Computed values

compound  symmetry  system  observed  method  remark  volume per atom [Å^3/atom]
ordered Ga$_{1.5}$Al$_{0.5}$O$_3$  No. 146  under uniaxial strain of +1.5% in the [0001] direction  -  PET-OMat-S (machine-learned potential)  -  10
LiInSe2  P3m1  -  -  DFT-PBEsol  -  26
scacchite (MnCl$_2$)  No. 166  -  -  rev-vdW-DF2  not the ground state  22
ordered CoGe$_{0.25}$Si$_{0.75}$  No. 146  -  -  GFN1-xTB (tight binding)  -  12
EuRu$_4$P$_2$  No. 136  -  -  PBE+U  -  15
CaSrZr$_2$O$_6$  No. 123  -  -  rigid-ion Morse (force field)  -  14
LiGaO2  P4/mmm  -  LiGaO2 (Pna21): volume 10.75 Å³/atom (diffraction)  DFT (LDA)  -  8
CsCl-type PdMg  -  -  volume 15.19 Å³/atom (diffraction)  DFT-PBEsol  -  16
FeCo3B4  Pm  +1.5% uniaxial strain along [001]  -  DFT-PBE  -  8
ordered AlP$_{0.5}$As$_{0.5}$  No. 5  -  -  GFN1-xTB (tight binding)  -  21
ordered Sn$_{0.25}$Ge$_{0.75}$Te  No. 8  -  -  DFT-r2SCAN  -  29
ordered Ge$_{0.125}$Si$_{0.875}$C  No. 160  -  -  MACE-MPA-0 (machine-learned potential)  -  11
AuAgSn$_3$  No. 5  -  -  DFT-PBEsol  -  24
Sr$_2$HfTiO$_6$  No. 38  starting from the Amm2 structure  -  DFT-PBEsol  -  13
ilmenite-type ZnGeO$_3$  No. 148  -  -  PET-MAD-S 1.6 (machine-learned potential)  -  10
W2Mo2S7Se  Pm  -1% biaxial strain in the (001) plane  -  PBE+D3(BJ)  -  17